| crystal | symmetry | system | functional | calculated energy band gap [eV] | experiment |
|---|---|---|---|---|---|
| C20Cl14N4 | #2 | at 3 GPa | HSE06+D3 | 2.03 | - |
| γ-InSe | R3m | - | GW (G0W0 from HSE06) | 1.48 | band gap 1.32 eV (rhombohedral, indirect) |
| Pb7S5Se2 | R-3m | at 4 GPa | DFT-HSE06 | 0.56 | - |
| ordered SrSn0.5Ge0.5P2 | #82 | - | DFT-PBEsol | 0.64 | - |
| Nb9AsO25 | #85 | - | AM05 | 2.23 | - |
| LaSc3As4Se4 | #6 | +1.5% biaxial strain in the (010) plane | evGW0@r2SCAN | 0.41 | - |
| Cu2Sb-type MnAlGe | - | -1.5% biaxial strain in the (001) plane | HISS | 0.00 | unstrained MnAlGe (P4/nmm): band gap 0 eV (metallic, no gap) |
| Mn6FeInO2 | Fm-3m | -2.4% biaxial strain in the (001) plane | DFT-HSE06 | 0.00 | - |
| COSe | #160 | on the lattice of COS | DD-PBE0 | 6.75 | - |
| BeCaO2 | #122 | - | DFT-HSE06 | 6.70 | - |
| GaBNSb | #156 | at 3 GPa | DFT (LDA) | 0.00 | - |
| ordered GaP0.5As0.5 | #8 | +2% biaxial strain in the (010) plane | HLE17 | 0.88 | unstrained GaP0.5As0.5 (alloy, F-43m): band gap 2.0 eV (300 K) |
| MgIn2Te4 | #40 | - | DFT-HSE06 | 1.29 | - |
| ZrCrAl6 | P4/mmm | - | TASK | 0.00 | - |
| Hf4TiMo | #38 | at 4 GPa | DFT-HSE06 | 0.00 | - |
| YTiAu6 | #25 | - | DFT-HSE06 | 0.00 | - |